Calculated properties

We ran hybrid DFT (HSE06) on NaLi2V3O6 [Cm] and found that its V/N is 8.6 Å³ per atom.
We ran r2SCAN+rVV10 on Ge1 S1 [#166] and found that its V/N is 21.2 Å³ per atom. Experimentally, Ge1 S1 (Pnma) has a volume of 20.48 Å³/atom (diffraction).
When Cs2 F4 Sr1 [#139] is calculated with hybrid DFT (HSE06), the V/N is 24.4 Å³ per atom.
We ran DFT (r2SCAN) on Cs2KInBr3Cl [Pm] and found that its V/N is 41.0 Å³ per atom.
We ran DFT (r2SCAN) on Ag2 Cu1 Pd5 [#139] and found that its V/N is 15.1 Å³ per atom.
When Ge2 Lu1 O8 Ta1 [#82] is calculated with r2SCAN+D3(BJ)-ATM, the V/N is 10.3 Å³ per atom.
When Cu2 Ge1 Te3 [#44] ((010)-plane biaxial strain: +1%) is calculated with DFT (r2SCAN), the V/N is 27.2 Å³ per atom.
We ran DFT-PBEsol on Ge4 S1 Se4 Sn1 [#160] (remark: doubtful: it relaxed to a cell whose proportions differ from the given one's by over 8%) and found that its V/N is 22.3 Å³ per atom.
We ran DFT-PBEsol on Cd1 Hg2 Te4 Zn1 [#156] and found that its V/N is 32.8 Å³ per atom.
We ran MACE-MPA-0+D3(BJ) (machine-learned potential) on ScHOSe [P21/m] and found that its V/N is 14.0 Å³ per atom.
We ran GFN1-xTB (tight binding) on Si7 Sn1 [#38] and found that its V/N is 23.0 Å³ per atom.
When N1 S3 Y4 [#65] is calculated with hybrid DFT (HSE06), the V/N is 19.4 Å³ per atom.